Computed values

Calculations on CsCl-type VMn with r2SCAN meta-GGA yield a bulk modulus B_0 of 89 GPa.
With r2SCAN meta-GGA, we obtain for Ba3Pb2Fe4O11 (barium lead iron oxide) in #139 a strain ε of the best symmetry-retaining coincidence lattice with Fe(001) of 3.5 %, a minimal coincident interface area (MCIA) with Fe(001) at 2% tolerance of 74 Å² and an epitaxial strain on Fe(001) (best simple match) of 3.5 %.
Calculations on CrVO3 in R-3 with r2SCAN+U yield a magnetic moment per atom of 0.0 μB per atom.
Calculations on MnCl (manganese chloride) in #221 with r2SCAN+U+rVV10 yield a largest atom-resolved magnetic moment of 5.03 μ_B, a magnetic polarization J of 0.00 T and an energy of the lowest non-ferromagnetic order relative to the ferromagnetic state of -196 meV per magnetic atom.
Calculations on BaCaAlF7 in P-421m with r2SCAN meta-GGA yield a calculated band gap E_g of 6.6 eV.
Measurements on LiF (Fm-3m) find a volume of 8.17 Å³/atom (diffraction). With r2SCAN meta-GGA, we obtain for LiF (lithium fluoride) in #194 a cell volume per atom of 8 Å3/atom.
With r2SCAN meta-GGA, we obtain for BaFeON in #4 a ρ of 5.56 g/cm³, a decomposition energy (negative if stable) of 67 meV atom⁻¹ and a cohesive energy E_c of 4.96 eV per atom.
In the lab, KFeS2 (C2/c) shows a density of 2.66 g/cm³ (X-ray density, X-ray diffraction). Calculations on KFeS2 in C2/c with r2SCAN meta-GGA yield a ρ of 2.64 g/cm³, a decomposition energy (negative if stable) of -62 meV atom⁻¹ and a cohesive energy E_c of 3.90 eV per atom.
Experiment gives ThP (Fm-3m) a density of 8.813 g/cm³ (X-ray) and a cohesive energy of 1270 kJ/mol (heats of formation). With r2SCAN meta-GGA, we obtain for ThP (thorium phosphide) in #225 a ρ of 8.64 g/cm³, a decomposition energy (negative if stable) of -310 meV atom⁻¹, a cohesive energy E_c of 6.40 eV per atom and an electronic DOS g(E_F) of 0.60 per eV per atom.
With r2SCAN meta-GGA, we obtain for NaMn2GaO4 (sodium manganese gallium oxide) in #121 a strain ε of the best symmetry-retaining coincidence lattice with Ni(001) of 1.1 %, a minimal coincident interface area (MCIA) with Ni(001) at 2% tolerance of 24 Å², an in-plane strain for the best simple symmetry-conserving match to the nickel (001) substrate of 1.1 % and an epitaxial strain on Ni(001) (best simple match) of 1.1 %.
Calculations on Mo3Mn4P4 (molybdenum manganese phosphide) in #38 with r2SCAN meta-GGA yield a formation energy of -0.5 eV per atom.
With r2SCAN meta-GGA, we obtain for CsSrAs (cesium strontium arsenide) in #129 a cell volume per atom of 42 Å3/atom.
With r2SCAN meta-GGA, we obtain for ThMn2Si2 (thorium manganese silicide) in #139 a ρ of 7.49 g/cm³, a decomposition energy (negative if stable) of -105 meV atom⁻¹, a cohesive energy E_c of 4.98 eV per atom and an electronic DOS g(E_F) of 0.36 per eV per atom.
With r2SCAN meta-GGA, we obtain for CrNi3Cu2Al4 in P4/mmm a largest atom-resolved magnetic moment of 3.39 μ_B, a magnetic polarization J of 0.00 T, an absolute value of the spin polarization at E_F of 0.0 % and an energy of the lowest non-ferromagnetic order relative to the ferromagnetic state of -378 meV per magnetic atom.
With r2SCAN meta-GGA, we obtain for TiOsP (titanium osmium phosphide) in #189 a magnetic moment per atom of 0.0 μB per atom.
With HSE06 hybrid DFT, we obtain for scheelite SrWO4 a calculated smallest direct gap of 6.07 eV.
Calculations on Ba2InO3Br in #129 with r2SCAN meta-GGA yield a ρ of 6.06 g/cm³, a decomposition energy (negative if stable) of -23 meV atom⁻¹ and a cohesive energy E_c of 4.82 eV per atom.
With HSE06 hybrid DFT, we obtain for Lu3Zn2P3O2 in #156 a calculated smallest direct gap of 1.95 eV.
With r2SCAN meta-GGA, we obtain for BaSrB2O5 in #125 an in-plane strain for the best simple symmetry-conserving match to the germanium (001) substrate of 0.3 %.
Calculations on RaFe2AsP in I4mm with GGA-PBE yield a formation energy of -0.6 eV per atom.
With r2SCAN meta-GGA, we obtain for BaLaO(BO3) in #113 a formation energy of -3.2 eV per atom.
With r2SCAN meta-GGA, we obtain for MnFe6PtN2 (manganese iron platinum nitride) in #123 a magnetic moment per atom of 2.0 μB per atom.
With HSE06 hybrid DFT, we obtain for Ag6Mo2O7ClF3 in #156 a calculated band gap E_g of 3.1 eV.
With r2SCAN+U, we obtain for FeCrO3 (iron chromium oxide) in #148 a formation energy of -2.0 eV per atom.